Computed values

Stillinger-Weber (force field) gives tiemannite (HgSe) a V/N of 28.1 A^3/atom. Experiment gives it a volume of 28.15 Å³/atom (diffraction).

rigid-ion Morse (force field) gives ilmenite-type ZnGeO3 a V/N of 9.7 A^3/atom.

MACE-MPA-0 (machine-learned potential) predicts that the In2AlNP2 (11-20) surface in P3m1 (7.7 Å film) has a surface energy per unit area of 0.61 J/m2.

HSE06@PBE gives the wolframite-type ZnWO4 (010) surface (5.8 Å film) a calculated E_g^dir of 5.267 eV.